WC predicts that Zn₂ScAl₃O₈ (space group R-3m, no. 166) (+0.8% equibiaxial strain in (0001)) has a ΔE vs. the undeformed cell of 1.517 meV/atom and an average of the two in-plane principal stresses (tension taken as positive) of 2.950 GPa.
rev-vdW-DF2 gives Si2O3 (space group Cmcm) an enthalpy of formation of -2.08 eV per atom.
When BAs (F-43m) is measured, the volume is 13.63 Å³/atom (diffraction). rev-vdW-DF2 predicts that BAs (space group Fmm2, no. 42) has a cell volume per atom of 18.8 Å^3/atom.
revTPSS predicts that HfTiZr2O8 (space group I-42m) (+0.75% biaxial strain in the (110) plane) has a theoretical Eg^dir of 3.681 eV.
SevenNet-0 (machine-learned potential) predicts that L12 MnNi₃ (space group Pm-3m, no. 221) has an isotropic shear modulus μ (Hill approximation) of 59.24 GPa, a Young's modulus E in the Hill approximation of 160.2 GPa, an elastic tensor component C11 of 240.2 GPa, an elastic tensor component C12 of 151.3 GPa and an elastic tensor component C44 of 71.80 GPa.
PBEsol+D3(BJ) predicts that Na4SrSe2F2 (space group P4/mmm) has a theoretical Eg of 1.34 eV.
DFT-PBEsol predicts that a sheet of Pt3TeS2Se3 (-2% biaxial strain in its plane) has an E_vac − E_CBM of 4.25 eV.
PET-OMAD-S (machine-learned potential) predicts that YScAlN₃ (space group P3m1, no. 156) has a cell volume per atom of 11.2 Å^3/atom.
DFT-PBE predicts that Au₃CuSn₄ (space group Pmma, no. 51) has a D(E) averaged from about 0.4 eV below to about 0.4 eV above EF of 0.365 states/eV per atom.
PBEsol+D3(BJ) gives CuTe₂I (space group P2₁/c, no. 14) (shear strain of +4.5% between the [001] and [010] directions) a directional harmonic mean hole mass ⟨1/mh*⟩⁻¹ of 0.640 m_0.
PET-MAD-S 1.6 (machine-learned potential) predicts that Ti4CN (space group I-4m2) (+2% uniaxial strain along [100]) has a ΔE vs. the undeformed cell of 5.025 meV/atom and a uniaxial stress (tension positive) of 6.296 GPa.
PW91 predicts that Sc2Y2Al3N7 (space group Cm) has an electron band mass of 0.41 m_0.
Experiment gives YTaO4 (M fergusonite (monoclinic)) a highest zone-centre phonon of 825 cm⁻¹ (Raman-active modes only, Raman spectroscopy). DFT-PBEsol gives YTaO₄ (space group Cmmm, no. 65) (remark: without LO-TO splitting) a highest Γ-point phonon frequency of 803 1/cm.
DFT-r2SCAN gives ordered BaSi₁.₅Ge₀.₅ (space group C222, no. 21) (remark: doubtful: it includes the strain energy of another functional's geometry) an enthalpy of formation of -0.41 eV per atom.
MACE-MPA-0 (machine-learned potential) gives Ba₂PbRuO₆ (space group C2/m, no. 12) a bulk modulus of 96 GPa.
DFT-PBE predicts that CoAuAs₂S₂ (space group P2₁, no. 4) (-1.5% equibiaxial strain in (010)) has a cell parameter a of 5.789 Å, a lattice constant b of 5.992 Å, a cell length c of 5.874 Å, a density of 7.658 g/cm3, an average distance from each atom to its closest neighbor of 2.341 Å and a shortest As nearest-neighbour distance of 2.307 Å.
DFT-PBEsol predicts that TlGaTeSe (space group P4/mbm, no. 127) has an enthalpy of formation of -0.42 eV per atom.
LAK gives NbMoN₂ (space group P-6m2, no. 187) a D(E) averaged from about 0.2 eV below to about 0.2 eV above EF of 0.467 states/eV per atom and a Fermi-surface average of vF of 4.614 10⁵ m/s.
DFT-r2SCAN predicts that ordered Sc₀.₇₅Al₀.₂₅N (space group Cmmm, no. 65) (remark: without LO-TO splitting) has a highest Γ-point phonon frequency of 710 1/cm.
DFT-r2SCAN predicts that CdNiS₂ (space group R3m, no. 160) has a D(E) averaged from about 0.2 eV below to about 0.2 eV above EF of 0.425 states/eV per atom, a Fermi-surface average of vF of 3.217 10⁵ m/s, a near-EF spin polarization of -43.20 % and a largest local magnetic moment (spin contribution) of 1.262 Bohr magnetons.
MS2 gives SnF₄ (space group I4/mmm, no. 139) (at 2 GPa) an electron band mass of 0.54 m_0.
DFT-PBE predicts that SnGe3Te4 (space group Cmmm) has an enthalpy of formation of -0.12 eV per atom.
DFT-PBE predicts that Ga₂BAs₃ (space group P3m1, no. 156) (+1.2% equibiaxial strain in (10-10)) has a ΔE vs. the undeformed cell of 2.773 meV/atom and an average of the two in-plane principal stresses (tension taken as positive) of 1.872 GPa.
HSE06@PBE gives a free-standing 2D crystal of Bi₂Se₂Te a theoretical Eg^dir of 1.773 eV.